## HfN₄SrZr₂ (space group R3m), Mo-for-Zr substitution (site 2 of 2), on 1 of 8 sublattice sites
DFT-PBEsol results
density of states within about 0.4 eV of the Fermi level: 0.230 states/eV per atom

## Ga5N4As (space group R3m), neutral O interstitial, 30-atom cell
DFT-HSE06 results
density of states within about 0.4 eV of the Fermi level: 0.022 states/eV per atom

## ScPtZn (space group P31m), neutral Sc-on-Zn antisite, 27-atom cell
DFT-HSE06 results
density of states within about 0.4 eV of the Fermi level: 0.529 states/eV per atom

## A15 Mo₃Sn
BEEF-vdW results
density of states within about 0.4 eV of the Fermi level: 0.596 states/eV per atom

## ordered TiTa₀.₅Nb₀.₅C₂ (space group P4mm), Sc-for-Ti substitution (site 1 of 2), on 1 of 8 sublattice sites
DFT-PBEsol results
density of states within about 0.4 eV of the Fermi level: 0.273 states/eV per atom

## MgRh₂Si (space group P4/mmm), Zn-for-Mg substitution, on 1 of 8 sublattice sites
mBEEF results
density of states within about 0.4 eV of the Fermi level: 0.330 states/eV per atom

## Ba₃Fe₂O₉Sn (space group P4/mmm), Cr-for-Fe substitution, on 1 of 4 sublattice sites
DFT-HSE06 results
density of states within about 0.4 eV of the Fermi level: 0.102 states/eV per atom
spin polarisation near the Fermi level: 59.12 %
net spin moment of the cell: 14 μB
largest spin moment on one atom: 4.066 μB

## LaPt4Ni (space group P-31m), Ir substituting for Pt (6-fold site), 1 in 24
SOGGA11 results
density of states within about 0.4 eV of the Fermi level: 0.799 states/eV per atom

## Ir₂LaSbSn (space group Cmme), Ge-for-Sn substitution, on 1 of 6 sublattice sites
optB88-vdW results
density of states within about 0.4 eV of the Fermi level: 0.620 states/eV per atom

## Ti3Ga5 (space group Pmmm)
DFT-HSE06 results
density of states within about 0.4 eV of the Fermi level: 0.357 states/eV per atom

## BaIr₂Sn₂ (space group Cmme)
vdW-DF-cx results
density of states within about 0.4 eV of the Fermi level: 0.609 states/eV per atom

## Hf8C3N3S2 (space group P-3m1), neutral N vacancy (site 2 of 2), 48-atom cell
r²SCAN+D3(BJ) results
density of states within about 0.4 eV of the Fermi level: 0.298 states/eV per atom

## Ni3N (space group P6322)
r²SCAN+rVV10 results
density of states within about 0.4 eV of the Fermi level: 0.644 states/eV per atom

## MgCrFe2B4 (space group Pmmm)
MS1 results
density of states within about 0.4 eV of the Fermi level: 0.290 states/eV per atom
spin polarisation near the Fermi level: -10.35 %
largest spin moment on one atom: 1.558 μB

## CuCr2O4 (space group I41/amd)
optPBE-vdW results
density of states within about 0.4 eV of the Fermi level: 0.554 states/eV per atom
spin polarisation near the Fermi level: 98.12 %
largest spin moment on one atom: 2.588 μB
experiment: ordered moment 2.61 μB (for Cr, the total of its ferrimagnetic and antiferromagnetic components, at 2 K, by neutron diffraction, on a powder)

## BiC₂Hf₄Sn (space group P-6m2), neutral Bi-on-Sn antisite, 32 atoms/cell
HISS results
density of states within about 0.4 eV of the Fermi level: 0.329 states/eV per atom